Calculated properties

- TaTi3Zn2Si2 in C2/m: PBEsol volume 15 Å³/atom
- KNaMnF5 in C2/m: PBE+U volume 16 Å³/atom
- Mg2GeO2Te2 in Cm, No. 8: MACE-MPA-0 (machine-learned potential) volume 21 Å³/atom
- Ga3PAsSb in P3m1: PBEsol volume 24 Å³/atom
- HgAlZr2O6 in Pmm2, No. 25, at 5 GPa: PBEsol volume 13 Å³/atom
- Zn4S3Te in Cm, No. 8, -2% biaxial strain in the (001) plane: Stillinger-Weber (force field) volume 22 Å³/atom
- Al2NAs in P-4m2, No. 115: PET-OMAD-S (machine-learned potential) volume 16 Å³/atom
- Zn2STe in R3m, No. 160: PBE volume 25 Å³/atom
- Ir3In in Pm-3m, No. 221: PBEsol volume 15 Å³/atom
- Rb4Ni3ZnF12 in Im-3m: PBE+U volume 14 Å³/atom
- In2AlAs2P in P3m1, No. 156, at 3 GPa: r²SCAN volume 25 Å³/atom
- rock-salt TiC in Fm-3m, at 2.5 GPa: AM05 volume 10 Å³/atom; vs expt.: TiC (Fm-3m) at ambient pressure: volume 10.13 Å³/atom (diffraction)
- PbSrHfNbO6 in F-43m, No. 216, -1.5% biaxial strain in the (001) plane: MACE-MPA-0 (machine-learned potential) volume 14 Å³/atom
- InBAsSb in R3m, No. 160: PBE+D3(BJ) volume 23 Å³/atom
- TiNbAlC in P-6m2, No. 187, +1% biaxial strain in the (0001) plane: optB88-vdW volume 15 Å³/atom
- In4AsSb3 in P-4m2, No. 115: PBEsol volume 33 Å³/atom